When YNi2B2C (I4/mmm) is calculated with MS2, the formation energy is -0.45 eV/atom.

We ran HSE06+D3 on KTA (potassium titanyl arsenate) and found that its formation energy is -2.27 eV/atom.

We ran B3LYP on MgCu2-type ScNi$_2$ and found that its formation energy is -0.52 eV/atom. When ScNi2 (Fd-3m) is measured, the formation enthalpy is -129 kJ/mol (give or take 0.024, by direct synthesis calorimetry).

We ran BLYP on SrCd$_2$Sb$_2$ (P$\bar{3}$m1) and found that its formation energy is -0.55 eV/atom.

We ran revPBE+D3 on bismuth niobate (Pnna) and found that its formation energy is -2.03 eV/atom.

When pyrochlore Sn$_2$Ta$_2$O$_7$ is calculated with r²SCAN+rVV10, corrected for spin-orbit coupling, the formation energy is -2.41 eV/atom.

We ran r2SCAN on rock-salt CoO (Fm-3m) and found that its formation energy is -1.07 eV/atom. As measured, it has a formation enthalpy of -239.3 kJ/mol (cubic, 298 K).

We ran B3LYP on TmPt$_3$ (Pm$\bar{3}$m) and found that its formation energy is -1.25 eV/atom. Experiment gives it a formation enthalpy of -364.4 kJ/mol, or -0.9442 eV/atom (powder, direct synthesis calorimetry).

When potassium sulfate (Pnma) is calculated with HSEsol, the formation energy is -2.02 eV/atom. Experiment gives it a formation enthalpy of -342.66 kcal/mol (II, 298 K).

When Ba$_2$SmInTe$_5$ (Cmc2$_1$) is calculated with HSEsol, the formation energy is -1.54 eV/atom.

We ran r2SCAN on SbSBr (Pnma) and found that its formation energy is -0.51 eV/atom.

We ran HSEsol on orthorhombic zinc monoantimonide and found that its formation energy is -0.08 eV/atom. Measurements on it find a formation enthalpy of -14.6 kJ/mol.

When fluorite-type mercuric fluoride is calculated with BEEF-vdW, with its ensemble's spread, the formation energy is -1.44 eV/atom. As measured, HgF2 (Fm-3m) has a formation enthalpy of -422.6 kJ/mol (cubic, 298 K).

When beryllium hexaaluminate (P2$_1$/c) is calculated with r2SCAN, the formation energy is -3.29 eV/atom. Experimentally, BeAl6O10 (phase not stated) has a formation enthalpy of -5624 kJ/mol, or -3.4288 eV/atom (298 K).

When KGaSnSe$_4$ (I222) is calculated with rev-vdW-DF2, the formation energy is -0.68 eV/atom.

We ran PBE on sodium ditungstate (Cmce) and found that its formation energy is -2.19 eV/atom. Experiment gives Na2W2O7 (Cmce) a formation enthalpy of -574.8 kcal/mol (298 K).

We ran HSE06 on lanthanum nickel carbide (Amm2) and found that its formation energy is -0.30 eV/atom.

When Lu$_5$Si$_3$ (P6$_3$/mcm) is calculated with r2SCAN, the formation energy is -0.75 eV/atom.

We ran HSE06, corrected for spin-orbit coupling on KY(TeO$_3$)$_2$ (Pnma) and found that its formation energy is -1.90 eV/atom.

We ran revPBE+D3 on monoclinic K3SmAs2S8 (C2/c) and found that its formation energy is -0.97 eV/atom.

When SrBi$_2$O$_6$ (P$\bar{3}$1m) is calculated with HSE06+D3, the formation energy is -1.38 eV/atom.

We ran revTPSS on spinel CuRh2S4 (Fd-3m) and found that its formation energy is -0.37 eV/atom.

We ran HSE06 on strontium peroxide (I4/mmm) and found that its formation energy is -1.91 eV/atom. When it is measured, the formation enthalpy is -633.4 kJ/mol, or -2.188 eV/atom (298 K).

When kagome Fe$_3$Sn$_2$ is calculated with r²SCAN+D3, the formation energy is 0.04 eV/atom.